Calculated properties

* NiCu4 in C2/m, (100) surface, 10.7 Å film: LDA (VWN) (remark: doubtful: it includes the strain energy of another functional's geometry) surface energy 2.27 J/m²
* L11 NiCu in R-3m, (10-10) surface, 6.4 Å film: revPBE (remark: doubtful: it includes the strain energy of another functional's geometry) surface energy 1.76 J/m²
* Sn2PbS2Se in Cmcm: MACE-MPA-0 (machine-learned potential) formation energy -0.46 eV per atom
* InGaAs2 in No. 156: DFT-HSE06 calculated smallest direct gap 0.415 eV [experiment: Ga0.5In0.5As (alloy, F-43m): band gap 0.72 eV (polycrystal, 300 K, direct, n = 5e16 to 2.5e18 cm-3, photoconductivity)]
* Hf2N2ClBr in No. 160: PET-OMat-S+D3(BJ) (machine-learned potential) elastic constant C44 0.85 GPa, Poisson's ratio (Hill average) 0.355
* Ge2SiC in P-4m2, Al substituting for Ge, 1 in 16: DFT (LDA) density of states within about 0.4 eV of the Fermi level 0.119 states/eV per atom
* Sr2Pd4As2SbP in No. 99, neutral As_Pd center (next to 2 As and 2 P), 30-atom cell: LAK density of states within about 0.4 eV of the Fermi level 0.386 states/eV per atom
* 4H-NbSe2 in P-6m2, sheet, 2 layers: DFT (LDA) work function 5.75 eV [experiment: NbSe2 (P63/mmc): work function 5.9 eV]
* TaSiC2 in No. 156, neutral Si_Ta center (site 1 of 3), 36-atom cell, from the pure elements: DFT-PBE (remark: doubtful: it includes the strain energy of another functional's geometry) formation energy 0.44 eV
* SnSiO4 in No. 4: DFT-PBE volume 16.6 Å³ per atom
* Sn2PtS3Se3 in No. 8, two-dimensional crystal, 2 layers: DFT-r2SCAN (remark: doubtful) electron affinity 4.85 eV
* RhO2 (rhodium dioxide) in No. 136, (100) facet, 8.9 Å film: DFT (LDA) calculated band gap 0.00 eV